{"formula": "Fe2CoCuN", "sg": "P4/mmm", "xc": "hybrid DFT (HSE06)", "maximum atom-resolved spin moment [μB]": 2.672}
{"formula": "plutonium oxybromide", "sg": "P4/nmm", "case": "(100) surface plane, slab thickness = 4.0 Å", "xc": "optPBE-vdW", "maximum atom-resolved spin moment [μB]": 5.001}
{"formula": "CmCdO2", "sg": "P4/mmm", "xc": "LDA+U+SOC", "maximum atom-resolved spin moment [μB]": 6.439, "max. abs. orbital moment on a single atom [μB]": 0.104}
{"formula": "CsNpCuS3", "sg": "Cmcm", "xc": "HISS", "maximum atom-resolved spin moment [μB]": 2.898}
{"formula": "CrSbS3", "sg": "Pnma", "case": "(001) surface, 18.8 Å film", "xc": "HSE12", "maximum atom-resolved spin moment [μB]": 3.033}
{"formula": "BiCuTlCl6", "sg": "C2", "case": "(100) surface plane, slab thickness = 13.8 Å", "xc": "DFT (PBEsol)", "maximum atom-resolved spin moment [μB]": 0.498}
{"formula": "europium(II) hydride", "sg": "Pnma", "case": "(010) surface plane, slab thickness = 3.6 Å", "xc": "hybrid DFT (HSE06)", "maximum atom-resolved spin moment [μB]": 6.719}
{"formula": "MnPO4", "sg": "Pnma", "xc": "TASK", "remark": "not the ground state", "maximum atom-resolved spin moment [μB]": 3.901}
{"formula": "gadolinium chromite", "sg": "Pnma", "case": "(001) surface plane, slab thickness = 10.5 Å", "xc": "DFT (PBEsol)", "remark": "not the ground state", "maximum atom-resolved spin moment [μB]": 6.883}
{"formula": "NiMnLa2O6", "sg": "P21/c", "case": "(010) surface plane, slab thickness = 5.4 Å", "xc": "DFT (PBEsol)", "maximum atom-resolved spin moment [μB]": 2.610}
{"formula": "iron vanadate", "sg": "Pnc2", "xc": "DFT (r2SCAN)", "remark": "not the ground state", "maximum atom-resolved spin moment [μB]": 3.994, "experiment": "FeVO4 (P-1): ordered moment 4.51 μB (for Fe, the largest of three sites, along the ellipse's major axis, at 2 K, by neutron diffraction)"}
{"formula": "K5RbP2", "sg": "P3m1", "case": "Ge incorporated on the P sublattice (next to 8 K and 3 Rb), 1 in every 6 substituted", "xc": "DFT (r2SCAN)", "remark": "doubtful", "maximum atom-resolved spin moment [μB]": 0.582}